DFT results

[r²SCAN+rVV10] (11-20) Rb2LiCoCl6 surface (P-3m1), 13.7 Å thick film: surface energy = 0.32 J/m²
[BEEF-vdW] Ag5InSn2 (I4/mmm), Si on the In site, 1 out of 4: density of states within about 0.4 eV of the Fermi level = 0.319 states/eV per atom
[SCAN] Zr2Sn2S3Se5 (P3m1): theoretical widest gap near the Fermi level = 0.636 eV, theoretical gap between filled and empty levels = 0.636 eV
[PET-OMat-S (machine-learned potential)] PbZrF6 (Cmme), (110) surface, 6.2 Å film: surface energy = 0.24 J/m²
[PBEsol] (1 0 0) Hf4VGa3 surface (I4/mcm), 10.4 Å thick film: work function = 3.93 eV
[GW (G₀W₀@PBEsol)] B2PAs (Cm), neutral As-on-P antisite, under +1.2% of biaxial strain in the (10-10) plane ({211} on the underlying cubic axes), 36-atom cell: theoretical widest gap near the Fermi level = 1.439 eV, theoretical gap between filled and empty levels = 1.439 eV
[r2SCAN] rock-salt SnTe, Se on the Sn site, 1 out of 16: lattice constant a = 6.345 Å, mean distance from the doped site to its 6 nearest neighbours = 3.202 Å, change in volume per atom = -1.179 %
[PBEsol] (0 1 0) GaS surface (Pnnm), 9.3 Å thick film: theoretical band gap = 0.00 eV [experimental value: bulk GaS (P63/mmc): band gap = 2.55 eV (derivative of transmittance and reflectance spectra)]